MgLaY (I4mm) by r²SCAN (remark: doubtful: the average over energy may be far from the value at the Fermi level itself, and can even change the other way) => DOS within ~0.2 eV of E<sub>F</sub> 1.233 states/eV per atom
Ba<sub>2</sub>Cu<sub>2</sub>STe<sub>2</sub> (C2/m) by GGA-PBEsol (remark: doubtful) => electron band mass 0.49 m₀
Ga<sub>5</sub>As<sub>4</sub>Sb (Imm2) by HSE => theoretical band-gap energy 0.96 eV
YHfRuIr (I4/mmm) by PBEsol+DMFT => largest lasting magnetic moment of any d shell in the paramagnetic regime 0.083 μB, maximum instantaneous local moment of a d shell 1.451 μB, mass enhancement m*/m 1.071
Ba<sub>2</sub>Au (Fm-3m) by OFR2 => ΔE<sub>f</sub> -0.48 eV per atom
1T-PtS<sub>2</sub> (P-3m1), +1.5% shear strain between [1-100] and [0001] by rev-vdW-DF2 => E<sub>strain</sub> 0.453 meV atom⁻¹, τ 0.527 GPa
ilmenite-type ZnSnO<sub>3</sub> (R-3) by WC => theoretical band-gap energy 1.21 eV; vs observed: optical gap = 3.7 eV (at an unstated temperature, by optical absorption)
HfWGaC (P-3m1) by AM05 => ΔE<sub>f</sub> -0.41 eV per atom
Y<sub>2</sub>Se<sub>3</sub> (Fddd) by HSE => theoretical band-gap energy 2.16 eV
Ag<sub>2</sub>B (Immm) by r2SCAN-L => average volume per atom 14.9 A^3/atom
PtPd (P6<sub>3</sub>/mmc) by BLYP => average volume per atom 16.4 A^3/atom
Mo<sub>2</sub>Ag<sub>2</sub>Cu (I4mm), +0.8% uniaxial strain along [001] by MACE-MPA-0 (machine-learned potential) => lowest zone-centre optic mode frequency (negative when imaginary) 70.01 1/cm